Calculated properties

α-zirconium monosilicide by MS2 => cell volume per atom 17.5 Å³ per atom; vs lab value: volume = 17.41 Å³/atom (diffraction)
bismuth orthoniobate (BiNbO$_{4}$) (Pnna) by PBE => ε$_{s}$ 51.7; vs lab value: static permittivity = 41.5 (ceramic, microwave, with 0.4 wt% B2O3 sintering aid, sintered 960 C)
hcp dysprosium by vdW-DF3-opt2 (remark: 4f moments left out) => net magnetic moment μ 0.00 μB/atom; vs lab value: saturation moment per atom = 10.33 μB (low-temperature saturation magnetization)
Fe2P-type Pt$_{2}$Ge (P-62m) by OFR2 => formation enthalpy -0.34 eV per atom
natrotantite (Na$_{2}$Ta$_{4}$O$_{11}$) by vdW-DF-cx => cell volume per atom 12.0 Å³ per atom; vs lab value: volume = 11.99 Å³/atom (diffraction)
Bi$_{2}$Mo$_{2}$O$_{9}$ (P2$_{1}$/c) by PBEsol => unit cell dimension a 11.811 angstrom, b lattice parameter 10.797 angstrom, lattice parameter c 16.734 angstrom, crystallographic angle β 134.54 °
c-boron monoarsenide by vdW-DF3-opt2 => orientation-averaged shear modulus G 126 GPa, polycrystalline Young's modulus E 289 GPa, ν (polycrystalline) 0.142, elastic stiffness constant C$_{11}$ 270 GPa, elastic stiffness constant C$_{12}$ 66.7 GPa, elastic stiffness constant C$_{13}$ 66.7 GPa; vs lab value: shear modulus = 128 GPa (cubic), Young's modulus = 388 GPa (cubic, single crystal), Poisson's ratio = 0.22 (cubic), C11 = 285 GPa (cubic, single crystal, 298 K), C12 = 79.5 GPa (cubic, single crystal, 298 K)
Cs$_{2}$Cd$_{3}$Te$_{4}$ (Ibam) by optB86b-vdW => calculated E$_{g}$ 1.57 eV; vs lab value: band gap = 2.45 eV (single crystal, direct, undoped)
zirconium triselenide (ZrSe$_{3}$) (P2$_{1}$/m), based on the r²SCAN-rVV10 crystal structure by HISS => calculated smallest valence-to-conduction band separation at the same k-point 1.72 eV
cubic lithium iodide by HSEsol => incompressibility 22 GPa; vs lab value: bulk modulus = 19.16 GPa (NaCl structure, 298 K, from single-crystal elastic constants)
Nb$_{3}$Se$_{5}$Cl$_{7}$ (P2$_{1}$/m) by vdW-DF3-opt2 => cell volume per atom 24.4 Å³ per atom; vs lab value: volume = 24.81 Å³/atom (diffraction)
NaYbS$_{2}$ (R-3m) by rVV10 => unit cell dimension a 3.964 angstrom, lattice parameter c 19.681 angstrom; vs lab value: a = 3.902, c = 19.91 Å (α-NaFeO2 type, X-ray diffraction)
Sr$_{2}$Bi$_{2}$O$_{5}$ (Pnma) by r2SCAN => cell volume per atom 19.0 Å³ per atom
rocksalt europium monosulfide (Fm-3m) by revPBE+D3 (remark: the same as its TO mode, since it is a metal in this method) => longitudinal-optical (LO) phonon frequency at the Brillouin zone center 220 1/cm; vs lab value: zone-centre LO phonon = 266.5 cm⁻¹ (cubic, IR measurement)
potassium lutetium double tungstate (KLuW$_{2}$O$_{8}$) (C2/c) by r2SCAN+rVV10 => longitudinal sound velocity 4.77 km/s, speed of sound (shear) 2.47 km/s, T$_{D}$ 347 K; vs lab value: Debye temperature = 303 K (calorimetric, T^3 term of the low-temperature heat capacity)
Ti$_{2}$AlC MAX phase (P6$_{3}$/mmc) by r2SCAN+rVV10 => orientation-averaged shear modulus G 125 GPa, polycrystalline Young's modulus E 294 GPa, ν (polycrystalline) 0.172, elastic stiffness constant C$_{11}$ 329 GPa, elastic stiffness constant C$_{12}$ 66.9 GPa, elastic stiffness constant C$_{13}$ 63.8 GPa; vs lab value: shear modulus = 118 GPa (polycrystal, ultrasonic speeds of sound), Young's modulus = 270 GPa (ceramic), Poisson's ratio = 0.19 (polycrystal, ultrasonic speeds of sound)